Computed values

Task: estimate the r²SCAN result for CaLa4N4 [I4/m].
Answer: bulk modulus under hydrostatic loading 80.6 GPa

Task: estimate the r²SCAN result for Au6TiMg5 [Immm].
Answer: bulk modulus under hydrostatic loading 96.7 GPa

Q: What does r²SCAN give for TiSn(PO4)2 [P21/m]?
A: The bulk modulus under hydrostatic loading is 43.2 GPa.

Q: What does r²SCAN give for TiSc2As3 [I4/mmm]?
A: The bulk modulus under hydrostatic loading is 99.0 GPa.

Task: estimate the r2SCAN+rVV10 result for C15H10O6Zn [P2/c].
Answer: bulk modulus under hydrostatic loading 18.0 GPa

Q: What does r²SCAN give for Nb4Bi5AgO18 [Cm]?
A: The bulk modulus under hydrostatic loading is 66.5 GPa.

Task: estimate the r²SCAN result for IrNi4Ti [C2/m].
Answer: bulk modulus under hydrostatic loading 230 GPa

Q: What does r²SCAN give for BaLa3Ir [C2/m]?
A: The bulk modulus under hydrostatic loading is 20.3 GPa.

Q: What does r2SCAN+rVV10 give for orthorhombic bismuth triselenide?
A: The bulk modulus under hydrostatic loading is 28.3 GPa.
Measurements on Bi2Se3 (R-3m) find a bulk modulus of 32.9 GPa (powder, equation-of-state fit).

Q: What does r²SCAN give for La3As2O7Br [P42/mnm]?
A: The bulk modulus under hydrostatic loading is 61.9 GPa.

Q: What does r²SCAN give for Sr3MgZn3 [Cmcm]?
A: The bulk modulus under hydrostatic loading is 28.0 GPa.

Task: estimate the r2SCAN+rVV10 result for samarium oxide bromide [P4/nmm].
Answer: bulk modulus under hydrostatic loading 20.2 GPa

Q: What does r²SCAN give for ordered Hf0.2Ti0.8Zn [P4/mmm]?
A: The bulk modulus under hydrostatic loading is 117 GPa.

Task: estimate the r²SCAN result for SrSn4P6O24 [R-3].
Answer: bulk modulus under hydrostatic loading 65.4 GPa

Task: estimate the r²SCAN result for barium orthoborate [C2/m].
Answer: bulk modulus under hydrostatic loading 52.6 GPa

Q: What does r2SCAN+rVV10 give for Pd2NiSr8 [C2/m]?
A: The bulk modulus under hydrostatic loading is 15.8 GPa.

Task: estimate the r²SCAN result for Cu3P11 [Cm].
Answer: bulk modulus under hydrostatic loading 72.7 GPa

Q: What does r²SCAN give for Y6Al2O [Fm-3m]?
A: The bulk modulus under hydrostatic loading is 65.0 GPa.

Task: estimate the r²SCAN result for Mg3TiPt4 [P4/mmm].
Answer: bulk modulus under hydrostatic loading 145 GPa

Q: What does r²SCAN give for Zr3B4 [Immm]?
A: The bulk modulus under hydrostatic loading is 197 GPa.

Task: estimate the r2SCAN+rVV10 result for Bi3Te4O10Cl5 [C2/m].
Answer: bulk modulus under hydrostatic loading 49.4 GPa

Task: estimate the r²SCAN result for CoMnHf2 [P4/mmm].
Answer: bulk modulus under hydrostatic loading 163 GPa

Q: What does r2SCAN+rVV10 give for Ca2Cs3I2Br5 [I4/mmm]?
A: The bulk modulus under hydrostatic loading is 18.6 GPa.

Task: estimate the r²SCAN result for tetragonal strontium hafnium oxide.
Answer: bulk modulus under hydrostatic loading 163 GPa